Simulation summary

a learned potential, on a structure that the potential relaxed and DFT didn't gives VO2 (Pmma, orthorhombic) a volume of the MLFF-optimized structure without DFT optimization of 24.29 Å^3/atom, an energy of formation ΔEf from a machine-learned interatomic potential at the geometry optimized with that potential rather than DFT of -2.334 eV/atom and a MLIP energy above competing phases (MLIP-relaxed structure, no DFT relaxation) of 152 meV atom⁻¹. In the lab, V2O4 (α, P21/c) shows a formation enthalpy of -341.1 kcal/mol (298 K). In the lab, VO2 (P21/c) shows a volume of 9.84 Å³/atom (diffraction). a learned potential, on a structure that the potential relaxed and DFT didn't gives Li2CoGe3 (P6_3/mmc, hexagonal) a volume of the MLFF-optimized structure without DFT optimization of 15.13 Å^3/atom, an energy of formation ΔEf from a machine-learned interatomic potential at the geometry optimized with that potential rather than DFT of -0.199 eV/atom and a MLIP energy above competing phases (MLIP-relaxed structure, no DFT relaxation) of 75 meV atom⁻¹. a learned potential, on a structure that the potential relaxed and DFT didn't gives SrBeCrN3 (P312, trigonal) a volume of the MLFF-optimized structure without DFT optimization of 14.09 Å^3/atom, an energy of formation ΔEf from a machine-learned interatomic potential at the geometry optimized with that potential rather than DFT of -0.685 eV/atom and a MLIP energy above competing phases (MLIP-relaxed structure, no DFT relaxation) of 222 meV atom⁻¹. a learned potential, on a structure that the potential relaxed and DFT didn't gives CsKMoO4 (Cc, monoclinic) a volume of the MLFF-optimized structure without DFT optimization of 24.64 Å^3/atom, an energy of formation ΔEf from a machine-learned interatomic potential at the geometry optimized with that potential rather than DFT of -2.150 eV/atom and a MLIP energy above competing phases (MLIP-relaxed structure, no DFT relaxation) of 95 meV atom⁻¹.